Simulation summary

According to PET-MAD-S 1.6 (machine-learned potential), orthorhombic Ag<sub>3</sub>Sn<sub>4</sub> [Amm2, No. 38] (remark: without LO-TO splitting) has a highest optical phonon frequency at Γ of 156 cm^-1.
At the DFT (PBE) level, orthorhombic MgO<sub>2</sub>Zn [Pmn2<sub>1</sub>, No. 31] shows a lattice constant a of 3.294 Å, a b-axis length of 5.558 Å, a unit-cell edge length c of 5.603 Å, a calculated density of 3.939 g/cm^3, a mean NN distance of 1.970 Å and a minimum Zn–neighbor distance d<sub>min</sub> of 1.972 Å.
According to PBEsol0, tetragonal AlN<sub>2</sub>Sc [P4/mmm, No. 123] has a calculated E<sub>g</sub> (direct) of 2.495 eV.
According to DFT (PBEsol), triclinic As<sub>2</sub>CuO<sub>8</sub>Zn<sub>2</sub> [P-1, No. 2] (+2.25% biaxial strain in the (010) plane, other dimensions held) has a mean NN distance of 1.772 Å, a min. Cu–1NN distance of 1.910 Å and a maximum distance from Cu to its first-shell neighbors of 2.020 Å.
According to PET-OMat-S (machine-learned potential), orthorhombic Al<sub>4</sub>GeS<sub>10</sub>Si [Pmn2<sub>1</sub>, No. 31] (+0.8% biaxial strain in the (001) plane) has a V/N of 22.1 A^3/atom.
At the hybrid DFT (HSE06) level, orthorhombic GaInN<sub>4</sub>Sc<sub>2</sub> [Pmm2, No. 25] shows a calculated band-gap energy of 2.82 eV.
At the DFT (r2SCAN) level, tetragonal H<sub>2</sub>KLiO<sub>2</sub> [P-4m2, No. 115] shows a V/N of 11.5 A^3/atom.
At the DFT (PBEsol) level, orthorhombic Co<sub>2</sub>Rh<sub>2</sub>Ru<sub>2</sub>TaTi [Pmmm, No. 47] (+2.4% biaxial strain in the (001) plane, other dimensions held) shows a mean NN distance of 2.662 Å, a min. Ta–1NN distance of 2.686 Å and a maximum distance from Ta to its first-shell neighbors of 2.711 Å.
Measurements on unstrained Bi2S3 (Pnma) find a volume of 25.11 Å³/atom (diffraction). According to PET-MAD-S 1.6+D3(BJ) (machine-learned potential), rhombohedral Bi<sub>2</sub>S<sub>3</sub> [R-3m, No. 166] (-1.5% biaxial strain in the (0001) plane) has a V/N of 25.6 A^3/atom.
According to DFT (PBEsol), tetragonal Ba<sub>2</sub>CaS<sub>6</sub>W [I4/m, No. 87] (+3% biaxial strain in the (100) plane) has a V/N of 25.1 A^3/atom.
Experimentally, GaP (F-43m) has an electron mass of 0.254 m_e. According to DFT (PBE), zinc blende GaP has an electron effective mass m* of 0.30 m₀.
Measurements on ZrO2 (tetragonal, P42/nmc) find a smallest direct gap of 5.87 eV (film, nanostructure, 5 nm layers in Al2O3 nanolaminate, Al2O3 absorption subtracted, optical transmission and reflection). According to LAK, ZrO2 [P42/nmc] has a calculated E<sub>g</sub> (direct) of 4.822 eV.
Experiment gives AlSb (F-43m) a volume of 28.86 Å³/atom (diffraction). At the DFT (PBE) level, wurtzite AlSb shows a V/N of 30.2 A^3/atom.
At the DFT (PBEsol) level, monoclinic Ge<sub>4</sub>SnTe<sub>5</sub> [Cm, No. 8] shows a V/N of 27.1 A^3/atom.
At the DFT (PBE) level, Al2SbAs [P-4m2] (remark: doubtful) shows a static ε<sub>r</sub> of 13.1.
According to SevenNet-l3i5 (machine-learned potential), TaNb2CO2 [Cm] has a G<sub>H</sub> of 100.1 GPa, a Hill-averaged Young's modulus of 256.8 GPa, a VRH Poisson's ratio of 0.282, a longitudinal wave speed c<sub>L</sub> in a polycrystal of 5.657 km/s, an isotropic aggregate V<sub>S</sub> of 3.115 km/s and an elastic Debye temperature θ<sub>D</sub> of 464.5 K.
At the DFT (r2SCAN) level, orthorhombic O<sub>5</sub>SnW [Pmn2<sub>1</sub>, No. 31] (-3% biaxial strain in the (010) plane) (remark: doubtful) shows an elastic strain energy of 36.93 meV per atom.
At the PET-OMat-S (machine-learned potential) level, tetragonal B<sub>2</sub>CrTa<sub>2</sub> [P4/mbm, No. 127] shows a V/N of 11.4 A^3/atom.
At the DFT (r2SCAN) level, orthorhombic AlGa<sub>2</sub>N<sub>3</sub> [Imm2, No. 44] (+1% uniaxial strain along [010]) (remark: without LO-TO splitting) shows a highest optical phonon frequency at Γ of 705 cm^-1.
At the DFT (PBE) level, Y2CdSe4 [P3m1] shows a reciprocal of the direction-averaged inverse hole effective mass of 1.741 m₀.
At the DFT (PBEsol) level, NiAs-type BiNi (+0.8% biaxial strain in the (11-20) plane) shows an out-of-plane strain ε<sub>⊥</sub> for the (11-20) orientation of -0.880 %.
At the DFT (PBE) level, monoclinic GeSi<sub>3</sub>Ti<sub>4</sub> [P2/m, No. 10] shows a bulk modulus of 126 GPa.
According to PET-OMat-S (machine-learned potential), Au2Ni3Sn2 [C2/m] has a V/N of 17.4 A^3/atom.
In the lab, SZr (P4/nmm) shows a volume of 19.88 Å³/atom (diffraction). According to DFT (PBE), hexagonal SZr [P6<sub>3</sub>/mmc, No. 194] has a V/N of 17.7 A^3/atom.